First-principles data

rhombohedral Ti3VCrN5 in R3m; r²SCAN; total magnetic moment per atom 0.36 μB/atom
rhombohedral MgVO3 in R-3, no spin; HSE; theoretical band gap E_g 0.00 eV
monoclinic C10H6In2F4N4 in C2/m; HISS; theoretical band gap E_g 4.96 eV
monoclinic Pt3Si4 in C2/m; GGA-PBEsol; DOS within ~0.2 eV of E_F 0.342 states/eV per atom
tetragonal WCo3 in P4/mmm; MGGAC; DOS within ~0.2 eV of E_F 0.680 states/eV per atom; spin polarization ratio near the Fermi energy -27.69 %; maximum site-projected spin moment 1.910 μ_B
monoclinic Zr3PdNi3Bi4 in Pm; PET-OMat-S (machine-learned potential); polycrystalline shear modulus in the Voigt-Reuss-Hill approximation 30.80 GPa; VRH-averaged elastic modulus E 79.79 GPa; polycrystalline Poisson's ratio ν (Hill average) 0.295; longitudinal sound velocity v_l (polycrystalline) 3.291 km s⁻¹; v_t (polycrystal) 1.774 km s⁻¹; Debye temperature Θ_D from the average sound velocity 212.1 K
MnP-type PdSn, -0.75% uniaxial strain along [100]; GGA-PBEsol; DOS within ~0.2 eV of E_F 0.240 states/eV per atom; strain energy per atom 0.254 meV atom⁻¹; uniaxial stress (tension positive) -0.568 GPa
cubic Pt7Al in Fm-3m; GGA-PBEsol; theoretical band gap E_g 0.00 eV
monoclinic TiMo4 in C2/m, +3% biaxial strain in the (010) plane; SevenNet-l3i5 (machine-learned potential); strain energy per atom 16.74 meV atom⁻¹; average in-plane stress (tensile positive) 5.424 GPa
monoclinic PtZrSe3Te in Pm, -0.75% uniaxial strain along [001]; r2SCAN+rVV10; longest Pt bond length in the first coordination shell 2.695 Å; mean ε_trans 0.216 %
PdCuSn4 in P4/mmm; r2SCAN+SOC; DOS within ~0.2 eV of E_F 0.350 states/eV per atom
triclinic PdPtSe2O6 in P-1, -3% uniaxial strain along [001]; rMGGAC; electron band mass 1.59 mₑ
monoclinic Li2Se2AsPS2 in Pm; GGA-PBEsol; volume 19.2 Å^3/atom
monoclinic Hf2Co3Ni4 in C2/m, -2.4% biaxial strain in the (010) plane; PBEsol+SOC; DOS within ~0.2 eV of E_F 0.936 states/eV per atom; maximum site-projected spin moment 1.012 μ_B; largest single-atom μ_orb (magnitude) 0.057 μ_B
tetragonal BeAg2SiTe4 in I-42m; SCAN0; volume 27.6 Å^3/atom
4H-silver in P6_3/mmc; r²SCAN; volume 17.3 Å^3/atom [expt.: volume = 18.04 Å³/atom (diffraction)]
CdPb4S4Se in R3m, +2.25% uniaxial strain along [11-20], other dimensions held; r²SCAN; harmonic average of the effective mass of holes over crystal directions 0.264 mₑ; strain energy per atom 3.164 meV atom⁻¹; uniaxial stress (tension positive) 1.798 GPa
tetragonal Sc2BC2 in I4/mmm, +1.5% biaxial strain in the (001) plane, other dimensions held; MACE-MPA-0 (machine-learned potential); strain energy per atom 6.130 meV atom⁻¹; average in-plane stress (tensile positive) 5.375 GPa
monoclinic Ag2Cu2AlInGa2Se4Te4 in C2, -1% biaxial strain in the (100) plane; r²SCAN; strain energy per atom 1.631 meV atom⁻¹; average in-plane stress (tensile positive) -0.943 GPa
tetragonal Fe5Ga2Al in I4/mmm, spins ferromagnetic; rMS-RPBEl (remark: doubtful: it relaxed to a cell whose proportions differ from the given one's by over 8%); total magnetic moment per atom 1.38 μB/atom
cubic K3SbO4 in P-43n, -1.5% biaxial strain in the (001) plane; GGA-PBEsol; strain energy per atom 2.507 meV atom⁻¹; average in-plane stress (tensile positive) -1.174 GPa
monoclinic W3Ta2NbAl2 in Pm; r²SCAN; formation energy from the elements -0.15 eV per atom
monoclinic Sb4S3Te3 in Cm; rev-vdW-DF2; harmonic average of the effective mass of holes over crystal directions 0.211 mₑ
trigonal HgZn5S5Se in P3m1; HSE; energy at which optical absorption first reaches 10 per micrometre 4.048 eV; R at 589 nm 18.07 %; real part of the complex refractive index at 589 nm 2.478; extinction coefficient k at 589 nm 0.015; real part of the complex refractive index at 193 nm 2.784; extinction coefficient k at 193 nm 1.318